DFT results

Yb2Ti2O7 [Fd-3m] | optB86b-vdW | ΔH_f -3.26 eV atom⁻¹
BaSnS2 [P21/c, #14] | r²SCAN+D4 | a 6.116 angstrom | unit cell dimension b 12.219 angstrom | cell length c 6.281 angstrom | lattice angle β 96.82 deg [measured: a = 6.092, b = 12.162, c = 6.246 Å (monoclinic, P21/c setting, powder XRD, on the paper's own axes)]
K2PdSe10 [Pbam, #55] | r²SCAN+D4 | a 8.370 angstrom | unit cell dimension b 16.554 angstrom | cell length c 11.052 angstrom
Ba3ThSe7 [Imm2, #44] | rVV10 | a 5.886 angstrom | unit cell dimension b 12.613 angstrom | cell length c 9.636 angstrom